First-principles data

Task: estimate the DFT-LDA result for Pb4NaRb3O6 (R3) (compare: mixture).
Answer: volume V calculated within the local density approximation (LDA) 20.67 Å³ per atom and LDA formation energy -1.406 eV atom⁻¹

Task: estimate the r2SCAN+rVV10 result for Cs3Ge3BrCl8 (Pmn21).
Answer: net magnetic moment μ 0.00 μB/atom

Q: What does r2SCAN meta-GGA give for Ca2PdH4 (I4mm)?
A: The theoretical band gap is 0.00 eV.

Q: What does PBEsol with the coupling to phonons give for CuLi2Ge (F-43m)?
A: The Sommerfeld coefficient is 3.20 mJ/(mol K²).

Task: estimate the r2SCAN meta-GGA result for Na3Tl (I4/mmm).
Answer: average volume per atom 29.3 Å³ per atom

Q: What does r2SCAN meta-GGA give for FeCaLiN2 (C2/m)?
A: The electron effective mass is 2.23 m0.

Q: What does DFT (PBEsol) give for GaInMgLu (Pmmm)?
A: The net magnetic moment μ is 0.00 μB/atom.

Task: estimate the r2SCAN+rVV10 result for Sc4NaSe5 (Immm).
Answer: bandwidth of hyperbolic dispersion 0.00 eV, CIE 1976 a,b chroma 28, CIE L* 40, a* (CIE 1976 L*a*b*) 25, b* (yellowness/blueness) -12 and minimum principal-axis plasma energy ħω_p,min 2.26 eV

Task: estimate the r2SCAN meta-GGA result for Nb5B8F2 (P-3m1).
Answer: average volume per atom 10.2 Å³ per atom

Q: What does DD-r2SCANH with spin-orbit coupling give for Zr3TiO8 (I-42m)?
A: The theoretical band gap is 5.64 eV.

Task: estimate the r2SCAN+D4 result for HI (P-4) (element: I).
Answer: electric field gradient V_zz at the I site 96.09 10²¹ V/m², η_Q(I) 0.17, C_Q(¹²⁷I) 1598.5 MHz and highest ¹²⁷I NQR frequency 476.7 MHz

Q: What does HSE06 hybrid DFT give for SnSeS (P-3m1)?
A: The theoretical band gap is 1.23 eV.
In experiments on SnSeS (alloy, P-3m1), the band gap is 1.59 eV (nanostructure, diffuse reflectance).

Q: What does r2SCAN meta-GGA give for PbSb (Fm-3m)?
A: The theoretical band gap is 0.00 eV.
In the lab, PbSb (phase not stated) shows a band gap of 0 eV (a metal, no gap).

Task: estimate the r2SCAN meta-GGA result for cubic NbN.
Answer: integrated solar absorptance A_sol of an optically flat surface 10 % and visible light transmission (VLT) at 200 nm film thickness 0.0 %

Q: What does r2SCAN meta-GGA give for FeAsTe (P21/c)?
A: The total (electronic + ionic) dielectric constant is 30.7.

Q: What does DD-r2SCANH with spin-orbit coupling give for Zn2CaP2 (P-3m1)?
A: The excess of the smallest direct bandgap over the fundamental bandgap at the DD-r2SCANH level is 0.37 eV.

Q: What does r2SCAN meta-GGA give for Rb2SbSiF9 (R3m)?
A: The net magnetic moment μ is 0.00 μB/atom.

Q: What does HSE06 hybrid DFT give for AuLuO2 (P63/mmc)?
A: The theoretical minimum vertical gap between the valence and conduction bands is 3.55 eV.

Task: estimate the r2SCAN+rVV10 result for SnO2 (Pnma).
Answer: min. optical phonon freq. 51 cm-1, highest phonon frequency at Γ with the non-analytical term correction 771 cm-1 and total hyperbolic bandwidth 375 cm-1

Task: estimate the anisotropic Eliashberg theory in PBEsol result for CuRhZr4 (P4/nbm).
Answer: T_c (aniso. Eliashberg) 1.6 K

Q: What does r2SCAN+rVV10 give for ThCl4 (I41/amd)?
A: The mass density is 4.60 g/cm3, the energy relative to competing phases is 14 meV per atom and the E_coh is 4.89 eV atom⁻¹.
In the lab, it shows a density of 4.59 g/cm³ (tetragonal, 298 K) and a cohesive energy of 4.75 eV per atom (heats of formation).

Task: estimate the r2SCAN+rVV10 result for ZrRb2SF4 (Immm).
Answer: net magnetic moment μ 0.00 μB/atom

Q: What does r2SCAN+rVV10 give for In2Se2S (Cc)?
A: The average volume per atom is 28.1 Å³ per atom.

Q: What does r2SCAN+rVV10 give for AcRhBi (F-43m)?
A: The mass density is 10.45 g/cm3, the E_coh is 4.77 eV atom⁻¹ and the D(E_F) is 1.456 per eV per atom.